First-principles data

Compound	Space group	System	lab value	Method	Remark	Result
hexagonal NbSSe	P-6m2	+0.75% (0001) biaxial strain	-	PBE+D3(BJ)	-	lattice constant a 3.383 Å; lattice constant c 23.67 Å; density 5.774 g/cm³; mean distance to the nearest neighbour 2.532 Å; shortest distance from Se to its first shell of neighbours 2.584 Å; longest distance from Se to its first shell of neighbours 2.586 Å
W3Mo	P2/m	+3% shear strain between [001] and [010]	-	GGA-PBEsol	-	energy relative to the unstrained cell 6.729 meV/atom; shear stress 4.402 GPa
WSSe	-	sheet, +1.5% in-plane biaxial strain	-	GGA-PBEsol	-	lowest optical phonon at the zone centre (negative if imaginary) 200.3 cm⁻¹
monoclinic GaInS3	Cm	+1.5% biaxial strain parallel to (010), zero out-of-plane strain	unstrained GaInS3 (P61): band gap 2.73 eV (imaging spectroscopic ellipsometry)	HSE06@PBE	-	theoretical band gap 1.7 eV
monoclinic Mn2SeTe	P2/m	-3% uniaxial strain parallel to [001]	-	PET-OMat-S (machine-learned potential)	-	volume 22 Å³ per atom
hexagonal Bi3Zn4Sb	P-6m2	-	-	MACE-MPA-0 (machine-learned potential)	-	volume 25 Å³ per atom
Fe3Pt2Ni5	C2/m	+4.5% biaxial strain in the (001) plane, other dimensions held	-	GGA-PBE	-	density of states within about 0.2 eV of the Fermi level 1.257 states/eV per atom; spin polarisation near the Fermi level -70.48 %; largest spin moment on one atom 2.977 μB; energy relative to the unstrained cell 57.40 meV/atom; mean in-plane stress, positive in tension 14.98 GPa
VSn2NbTe8	P2/m	-	-	LAK	-	density of states within about 0.4 eV of the Fermi level 0.448 states/eV per atom; spin polarisation near the Fermi level 21.05 %; largest spin moment on one atom 2.002 μB
tetragonal AlPd2Ir2As	P4mm	-	-	GGA-PBEsol	-	lattice constant a 3.853 Å; lattice constant c 6.204 Å; density 12.61 g/cm³; mean distance to the nearest neighbour 2.424 Å
rhombohedral ZrAl2SrO6	R32	-	-	GGA-PBEsol	-	theoretical band gap 3.6 eV
cubic Nb2BaSrO6	Fm-3m	-	-	MACE-MPA-0 (machine-learned potential)	-	volume 14 Å³ per atom
orthorhombic KSbO3 (potassium metaantimonate)	Pnma	-	-	r²SCAN	-	theoretical smallest direct gap 0.281 eV
tetragonal NiLaBN	P4/nmm	+2.4% (110) biaxial strain	-	CHGNet 0.3.0 (machine-learned potential)	-	energy relative to the unstrained cell 7.402 meV/atom; mean in-plane stress, positive in tension 3.227 GPa
tetragonal TaAs (tantalum monoarsenide)	I4_1md	-	a = 3.435, c = 11.641 Å (body-centred tetragonal NbAs type, literature crystal structure determination)	GGA-PBEsol	-	lattice constant a 3.433 Å; lattice constant c 11.59 Å; density 12.44 g/cm³; mean distance to the nearest neighbour 2.597 Å
half-Heusler AuLiSb	-	+3% uniaxial strain parallel to [110]	-	GGA-PBE	-	theoretical band gap 0.0 eV
rhombohedral Co8NbTa3	R3m	+3% (0001) biaxial strain	-	GGA-PBE	doubtful	energy relative to the unstrained cell 29.16 meV/atom